Within r²SCAN, tetragonal AlAg$_{3}$S$_{4}$ (space group I$\bar{4}$2m) is found to have a mean atomic volume of 22.0 Å³/atom.
rhombohedral TlSiP (space group R3m) was studied in optB88-vdW, where its B$_{0}$ equals 54 GPa.
Within r²SCAN, LiMgSc8Cd2Zn4 (space group P2/m) is found to have a density of states N(E) averaged over approximately E$_{F}$ ± 0.4 eV of 0.836 states/eV per atom.
U2PN2 (space group I4/mmm) was studied in GGA-PBEsol, where its magnetization M equals 0.55 μ_B/atom.
Within r²SCAN, orthorhombic MnK$_{2}$S$_{2}$ (space group Ibam) (under uniaxial strain of -1.5% in the [100] direction) is found to have a m$_{h}$* (harmonic average over directions) of 1.153 mₑ, a maximum local spin moment of 4.341 μB, an elastic strain energy of 0.520 meV atom⁻¹ and a uniaxial stress σ (positive in tension) of -0.375 GPa. Experimentally, unstrained MnK2S2 (orthorhombic MnK2S2 type, Ibam) has an ordered moment of 2.279 μB (single crystal, for Mn, 4 K, single-crystal neutron diffraction).
Within PET-OMat-S (machine-learned potential), orthorhombic Cu$_{3}$Co$_{5}$ (space group Pmm2) (remark: without LO-TO splitting) is found to have an ω$_{max}$(Γ) of 280 cm⁻¹.
Within LDA, monoclinic Sn$_{2}$NbS$_{6}$ (space group C2/m) is found to have a density of states N(E) averaged over approximately E$_{F}$ ± 0.2 eV of 0.226 states/eV per atom.
rhombohedral CdPbSTe (space group R3m) was studied in MS1, where its E$_{f}$ equals -0.35 eV per atom.
Within N12, PbGeAs2 (space group Fdd2) (remark: doubtful: it relaxed to a cell whose proportions differ from the given one's by over 8%) is found to have a mean atomic volume of 26.0 Å³/atom.
Within GGA-PBEsol, W3MoO12 (space group I4mm) is found to have an onset energy of strong light absorption (abs. coeff. 10/μm) of 1.890 eV and a refractive index at 193 nm of 1.506.
Within LDA, orthorhombic ordered Al$_{0.6}$In$_{0.4}$N (space group Immm) (in the unit cell of Sc$_{3}$In$_{2}$N$_{5}$) (remark: doubtful) is found to have an average electron effective mass of 0.25 mₑ.
Within GFN1-xTB (tight binding), rhombohedral AgI$_{3}$ (space group R$\bar{3}$m) is found to have a C$_{11}$ of 31.61 GPa, a C$_{12}$ of 21.09 GPa, a C$_{13}$ of 39.31 GPa, a C$_{33}$ of 132.7 GPa and a C$_{44}$ of 0.35 GPa.
YSc2Au3 (space group P4/mmm) was studied in optB88-vdW, where its density of states N(E) averaged over approximately E$_{F}$ ± 0.2 eV equals 0.732 states/eV per atom.
Within r²SCAN, tetragonal ZrCo$_{2}$Si$_{2}$ (space group I4/mmm) (biaxial ε$_{∥}$ = +3%, (100) plane) is found to have a c-axis lattice parameter of 9.888 Å, a crystallographic density D$_{x}$ of 6.391 g/cm3, a mean distance to the closest neighbouring atom of 2.367 Å, a minimum first-shell distance around Co of 2.232 Å, a longest Co bond length in the first coordination shell of 2.272 Å and a strain perpendicular to the (100) plane of -2.163 %.
tetragonal FeMnSe$_{2}$ (space group P$\bar{4}$m2) was studied in rev-vdW-DF2, where its E$_{f}$ equals -0.29 eV per atom.
WAg2Ni2 (space group C2/m) was studied in r²SCAN (remark: doubtful), where its unit-cell edge length b equals 3.312 Å.
Within PET-MAD-S 1.6 (machine-learned potential), hexagonal WC (space group P-6m2) is found to have a G$_{VRH}$ of 236.7 GPa, a Young's modulus E in the Hill approximation of 576.5 GPa, a C$_{11}$ of 591.9 GPa, a C$_{12}$ of 171.1 GPa, a C$_{13}$ of 192.8 GPa and a C$_{33}$ of 798.2 GPa. Experimentally, WC (P-6m2) has a shear modulus of 304 GPa (polycrystal, ultrasonic velocities to 14 GPa), a Young's modulus of 706 GPa (hexagonal), a C11 of 720 GPa (single crystal), a C12 of 254 GPa (single crystal, ultrasonic pulse-echo), a C13 of 267 GPa (single crystal) and a C33 of 972 GPa (single crystal, ultrasonic pulse-echo).
trigonal Ni$_{3}$Mn$_{8}$Nb (space group P3m1) was studied in SevenNet-l3i5 (machine-learned potential) (remark: without LO-TO splitting), where its ω$_{max}$(Γ) equals 448 cm⁻¹.
MnGe (space group P6/mmm) was studied in PET-OMat-S (machine-learned potential), where its B$_{0}$ equals 128 GPa. Experimentally, MnGe (cubic B20, P213) has a bulk modulus of 106 GPa (powder, neutron diffraction under pressure).
Within r2SCAN+D3(BJ), orthorhombic GaSCl (space group Amm2) is found to have an E$_{f}$ of -0.91 eV per atom.
trigonal V$_{7}$PdGe$_{4}$ (space group P$\bar{3}$m1) was studied in MACE-MPA-0 (machine-learned potential), where its C$_{44}$ equals 47.05 GPa, its Poisson's ratio (Voigt–Reuss–Hill average) equals 0.378, its polycrystalline longitudinal sound velocity equals 5.393 km s⁻¹, its polycrystalline transverse sound velocity equals 2.387 km s⁻¹ and its elastic-constant Debye temperature T$_{D}$ equals 334.7 K.
tetragonal VLaO$_{4}$ ((001) in-plane biaxial strain of +2.25%, no out-of-plane cell relaxation) was studied in HSE06+BSE (remark: doubtful), where its binding energy of the first direct exciton equals 1.184 eV, its optical gap (lowest bright exciton) equals 4.023 eV and its index of refraction at 589 nm (excitons included) equals 2.084.
Within CHGNet 0.3.0 (machine-learned potential), tetragonal Pt$_{2}$CoSc$_{3}$ (space group P4/mmm) (at 12 gigapascals) (remark: doubtful: it relaxed to a cell whose proportions differ from the given one's by over 8%) is found to have a mean atomic volume of 15.9 Å³/atom.
trigonal Tl$_{2}$PtF$_{6}$ (space group P$\bar{3}$m1) was studied in GGA-PBEsol, where its calculated smallest valence-to-conduction band gap at the same k-point equals 2.289 eV.